L21 Co$_2$FeSi by DFT (PBEsol) => elastic stiffness coefficient c$_{12}$ 207.1 GPa, elastic stiffness coefficient c$_{44}$ 143.8 GPa, maximum local spin moment 2.685 μB, Hill-averaged Poisson ratio 0.342, polycrystalline P-wave velocity 6.558 km/s, S-wave velocity of the polycrystalline material 3.213 km/s; vs lab value: ordered moment = 2.6 μB (L2_1 full Heusler, for Fe, 300 K, XMCD at L2)
InAl$_3$BN$_5$ [R3m] by DFT (r2SCAN) => m$_e$* 0.37 m_e
Au$_2$CdPbS$_4$ [Pmn2$_1$] by DFT (PBEsol) => atomic volume 24.0 Å^3/atom
HfMn$_2$Ni$_9$ [P4/mmm] by PET-OMat-S (machine-learned potential) => heat of formation -0.24 eV atom⁻¹
Sb$_2$PTe$_3$ [Cm], uniaxial strain ε = +1% along [001] by SevenNet-0+D3(BJ) (machine-learned potential) (remark: doubtful: the cells may differ in a second way, such as a distortion that only some of them made, so their differences needn't come from the stated change) => σ (uniaxial, tension positive) -0.161 GPa
Hf3Rh5 [Pbam] by PET-OMAD-S (machine-learned potential) => atomic volume 15.8 Å^3/atom; vs lab value: volume = 15.90 Å³/atom (diffraction)
Rb$_2$MoWCl$_{12}$ [R$\bar{3}$m], biaxial ε$_∥$ = +4.5%, (0001) plane by PET-OMat-S (machine-learned potential) => strain energy 3.011 meV per atom, ⟨σ$_∥$⟩ (tension positive) 0.283 GPa
Ti$_5$S$_6$Te$_4$ [P3m1] by r2SCAN+rVV10 => D(E) averaged from about 0.4 eV below to about 0.4 eV above E$_F$ 0.456 states/eV per atom